Ba₅Bi₅O₁₃(113) surface [C2] / DFT (r2SCAN) (remark: may be polar) / surface energy: 0.45 J/m2
MgSbS₂Cl [C2/m] / r2SCAN+rVV10 / density: 3.66 g/cm³ / energy above competing phases: 7 meV/atom / cohesive energy: 3.59 eV/atom
MnGe₂O₆ [P4₂/mnm] / r2SCAN+U / density: 5.87 g/cm³ / energy above competing phases: 0 meV/atom
YCo₃B₂(213̄1) surface [P6/mmm], spin-restricted / RPBE / surface energy: 2.16 J/m2
BeHfTe [P4/nmm] / r2SCAN+rVV10 / density: 8.17 g/cm³ / energy above competing phases: 601 meV/atom / cohesive energy: 4.42 eV/atom / states at Fermi level: 0.58 per eV per atom
zirconium tungstate [C2/c] / DD-r2SCANH with spin-orbit coupling / calculated band gap: 5.85 eV [expt.: ZrW2O8 (P213): band gap = 4.0 eV]
CuZn₃InS₅ [P1] / an optimally tuned hybrid (PBE-based) / tuned share of exact exchange at short range: 27.2 % / spread of the Wannier function that it's tuned on: 0.66 Å²
BaMg₂V₂O₈ [P3̄] / r2SCAN+U / bulk modulus: 68 GPa
strontium azide(001) surface [P2₁/m] / r2SCAN+rVV10 / semilocal ionisation energy: 6.38 eV / semilocal electron affinity: 2.07 eV
6H-Ba₄Ta₂O₉ [P6₃/m] / an estimate of Ce³⁺'s light (r2SCAN+U ΔSCF and a learned potential's force constants) / estimated Stokes shift of Ce³⁺: 0.30 eV / estimated width of each of Ce³⁺'s two emission bands at 300 K: 232 meV
Y₂ScN₃ [P3̄m1] / G0W0@r2SCAN / calculated band gap by G0W0: 1.08 eV
CuBe₈Sn₄Si₃P₁₆ [I4̄] / DFT (r2SCAN) / formation energy: -0.27 eV/atom
Rb₂Se₅ [P2₁2₁2₁] / r2SCAN+rVV10 / magnetic moment: 0.00 μB/atom
BiScS₃ [P2₁/m] / r2SCAN+rVV10 / volume: 24.4 Å³/atom
ThReB₄(131) surface [Cmmm] / r2SCAN+rVV10 / work function: 3.88 eV
dimanganese arsenide [P4/nmm] / DFT (r2SCAN) / volume: 15.7 Å³/atom [expt.: volume = 14.86 Å³/atom (diffraction)]
CsAuSe₂ [P4/mbm] / DFT (r2SCAN) / shear modulus: 11 GPa / Young's modulus: 29 GPa
TbCoC [P4₂/mmc], neutral carbon-site vacancy (V_C), C-rich conditions / DFT (r2SCAN) / formation energy: 1.82 eV
V₃W₃B₈(110) surface [Pmm2] / DFT (r2SCAN) / surface energy: 2.67 J/m2
Ta₃Al(001) surface [Cmcm] / DFT (r2SCAN) (remark: on (001), with the saddle 0.37 eV below the gas) / barrier to splitting gaseous NH3 in r2SCAN: 0.00 eV
Ca₂Ir₂Zn [Immm] / DFT (PBEsol) / bulk modulus: 98 GPa
Y₃Cu₉Al₂ [Immm] / DFT (r2SCAN) / volume: 15.9 Å³/atom
TiAu3 [Pmmn] / DFT (r2SCAN) / calculated band gap: 0.00 eV
Mg₂SiSe₄ [Pnma] / hybrid DFT (HSE06) / calculated least direct gap: 3.06 eV / calculated band gap with spin-orbit coupling: 3.05 eV